compound; space group; system; method; remark; low-frequency dielectric constant; measured
Lu3YS8; P1; at the lattice parameters of YSc3S8; DFT (r2SCAN); -; 10.7; -
LiCuInAlTe4; I-4; +3% uniaxial strain along [110]; DFT-PBEsol; doubtful; 11.4; -
Zn2Mg3S3Se2; R3m; at the lattice parameters of Cd3Zn2S3Se2; DFT-PBEsol; -; 8.6; -
ZrBi2BaO6; R-3; pressure: 1.5 GPa; DFT-PBEsol; -; 47.2; -
TlScSSe; P-6m2; -; DFT-PBEsol; doubtful; 27.8; -
WAl2O6; P-31m; -; DFT (r2SCAN); -; 24.3; -
clinopyroxene MgGeO3; C2/c; -; DFT (r2SCAN); -; 8.0; MgGeO3 (Pbca): static permittivity = 6.8 (polycrystal, microwave dielectric measurement)
GaIrTiMg; F-43m; -; DFT-PBEsol; doubtful; 36.9; -
Pt2NaSe3; R-3m; -; r2SCAN+D3(BJ); doubtful; 14.0; -
AlAg2F5; Immm; -; DFT (r2SCAN); -; 6.8; -
HgP2; Pna21; +1.5% strain along [001], no Poisson relaxation; DFT-PBEsol; doubtful; 16.3; -
ZnGaScO4; R3m; at the lattice parameters of InGaZnO4; DFT-PBEsol; -; 18.2; -